{"compound": "OsTi2O6", "space_group": "Pmma, no. 51", "method": "DFT (r2SCAN)", "V/N [Å³ per atom]": 10.6}
{"compound": "ZnSi5P", "space_group": "C2/m, no. 12", "method": "r²SCAN+rVV10", "V/N [Å³ per atom]": 19.5}
{"compound": "Pt24OsCo7", "space_group": "Pm-3m, no. 221", "method": "DFT (r2SCAN)", "V/N [Å³ per atom]": 14.6}
{"compound": "OsHf6Te2", "space_group": "P-62m, no. 189", "method": "DFT (r2SCAN)", "V/N [Å³ per atom]": 21.0}
{"compound": "TiBeN2", "space_group": "P3m1, no. 156", "method": "r²SCANh", "V/N [Å³ per atom]": 8.8}
{"compound": "Ni3Hg4Ag2F30", "space_group": "P-1, no. 2", "method": "r²SCAN+rVV10", "V/N [Å³ per atom]": 12.6}
{"compound": "MgPb2CaO6", "space_group": "R-3, no. 148", "method": "DFT (r2SCAN)", "V/N [Å³ per atom]": 13.3}
{"compound": "ScGe2VSe6", "space_group": "F222", "method": "r²SCAN+rVV10", "V/N [Å³ per atom]": 23.9}
{"compound": "ZnMoO4", "space_group": "Cmcm", "method": "DFT (r2SCAN)", "V/N [Å³ per atom]": 13.0, "measured": "ZnMoO4 (P-1): volume 14.27 Å³/atom (diffraction)"}
{"compound": "Tl5Nb4Se8", "space_group": "Pm", "method": "r²SCAN+rVV10", "V/N [Å³ per atom]": 24.7}
{"compound": "Sn2RhNiCo2Mn2", "space_group": "P-4m2, no. 115", "method": "DFT (r2SCAN)", "V/N [Å³ per atom]": 14.1}
{"compound": "Sn8In3Rh9K3", "space_group": "P-6m2, no. 187", "method": "r²SCAN+rVV10", "V/N [Å³ per atom]": 23.9}
{"compound": "CdB2O4", "space_group": "P6_3, no. 173", "method": "hybrid DFT (HSE06)", "V/N [Å³ per atom]": 8.7}
{"compound": "SiTe", "space_group": "R3m, no. 160", "method": "DFT (r2SCAN)", "V/N [Å³ per atom]": 25.4}
{"compound": "InNaTe2", "space_group": "I-42d, no. 122", "method": "r²SCAN+rVV10", "V/N [Å³ per atom]": 37.2, "measured": "InNaTe2 (I4/mcm): volume 31.53 Å³/atom (diffraction)"}
{"compound": "W7Sb16O48Te", "space_group": "P1, no. 1", "method": "r²SCANh", "V/N [Å³ per atom]": 14.0}
{"compound": "CuPt5RuNi5", "space_group": "Pmmm, no. 47", "method": "DFT (r2SCAN)", "V/N [Å³ per atom]": 13.1}
{"compound": "Ge5Te2S8", "space_group": "I-4", "method": "DFT (r2SCAN)", "V/N [Å³ per atom]": 26.7}
{"compound": "SnGa4ZnSi3O15", "space_group": "P2_1/m, no. 11", "method": "hybrid DFT (HSE06)", "V/N [Å³ per atom]": 12.4}
{"compound": "GeSi4H2", "space_group": "P-3m1, no. 164", "method": "r²SCAN+D4", "V/N [Å³ per atom]": 18.0}
{"compound": "CsBa4Si5", "space_group": "Cmcm", "method": "r²SCAN+rVV10", "V/N [Å³ per atom]": 32.2}
{"compound": "Ni8O7", "space_group": "P2_1/m, no. 11", "method": "DFT (r2SCAN)", "V/N [Å³ per atom]": 9.2}
{"compound": "ScBi3S6", "space_group": "P2_1/c, no. 14", "method": "r²SCAN+rVV10", "V/N [Å³ per atom]": 24.1}
{"compound": "PbTc2Mo7", "space_group": "P4/nmm, no. 129", "method": "DFT (PBEsol)", "V/N [Å³ per atom]": 16.3}
{"compound": "BaHfB2O6", "space_group": "R-3, no. 148", "method": "r²SCAN+rVV10", "V/N [Å³ per atom]": 12.8, "measured": "BaHfB2O6 (R3c): volume 13.00 Å³/atom (295 K, diffraction)"}
{"compound": "Al2SrLi4N4", "space_group": "P2_1/c, no. 14", "method": "DFT (r2SCAN)", "V/N [Å³ per atom]": 10.6}
{"compound": "CuPt-ordered GaInAs2", "method": "DFT (r2SCAN)", "V/N [Å³ per atom]": 25.6}
{"compound": "ThPbO3", "space_group": "P4/nmm, no. 129", "method": "hybrid DFT (HSE06)", "V/N [Å³ per atom]": 17.6}
{"compound": "Sn7InSr8O24", "space_group": "P-1, no. 2", "method": "r²SCANh", "V/N [Å³ per atom]": 13.3}
{"compound": "In2SiO5", "space_group": "C2/c, no. 15", "method": "hybrid DFT (HSE06)", "V/N [Å³ per atom]": 12.5}
{"compound": "ScY3S6", "space_group": "Ia-3, no. 206", "method": "DFT (r2SCAN)", "V/N [Å³ per atom]": 24.5}
{"compound": "Ga2Zr", "space_group": "P6_3/mmc, no. 194", "method": "DFT (r2SCAN)", "V/N [Å³ per atom]": 17.0, "measured": "Ga2Zr (Cmmm): volume 17.69 Å³/atom (diffraction)"}